DFT results

triclinic C9H11ClN2O [P-1, triclinic], under 1 GPa pressure | optB86b-vdW | calculated band gap 2.77 eV
rhombohedral LaAlS3 [R-3c, rhombohedral], uniaxial strain ε = -1.5% along [1-100] | mBEEF (remark: doubtful: the cells may differ in a second way, such as a distortion that only some of them made, so their differences needn't come from the stated change) | calculated band gap 1.88 eV
orthorhombic La4HF3Cl8 [Imm2, orthorhombic], under 1 GPa pressure | HSE06+D3 | calculated band gap 5.50 eV
triclinic CuAg3Hg2Si2S8 [P1, triclinic], under 1.5 GPa pressure | M06-HF | calculated band gap 7.05 eV
monoclinic Na2MnSnO4 [P2/m, monoclinic], ferromagnetic (010) sheets with alternating magnetization | r²SCAN | calculated band gap 0.42 eV
ScAgO2 [P63/mmc] | r²SCAN | calculated band gap 2.56 eV [expt.: ScAgO2 (R-3m): optical gap = 3.8 eV (powder, diffuse reflectance)]
CdGaAlSe2TeS [P1], on the lattice of MgGaAlSe2TeS | vdW-DF3-opt1 | calculated band gap 1.40 eV
monoclinic Li2CdGeSe2Te2 [C2, monoclinic] | HSE12s | calculated band gap 2.01 eV
orthorhombic Co6Ga5Al [Cmmm, orthorhombic] | r2SCAN+rVV10 | calculated band gap 0.00 eV
orthorhombic calcium orthostannate [Pbam, orthorhombic], +3% (001) biaxial strain | AM05 | calculated band gap 2.83 eV [expt.: unstrained Ca2SnO4 (Pbam): band gap = 5.05 eV]
Sr2Zn4Ga3Sn [P-4m2], at 4 GPa | MN15-L | calculated band gap 0.00 eV
cubic sulphur dioxide [Fm-3m, cubic] | LDA | calculated band gap 0.00 eV